Fe3Ge (Fm-3m), +3% biaxial strain in the (110) plane by GGA-PBEsol -> mean atomic volume 11.6 Å^3/atom [measured: unstrained Fe3Ge (P63/mmc): volume 12.21 Å³/atom (diffraction)]
In4BSb5 (Imm2), -0.5% biaxial strain in the (001) plane by GGA-PBEsol -> mean atomic volume 30.4 Å^3/atom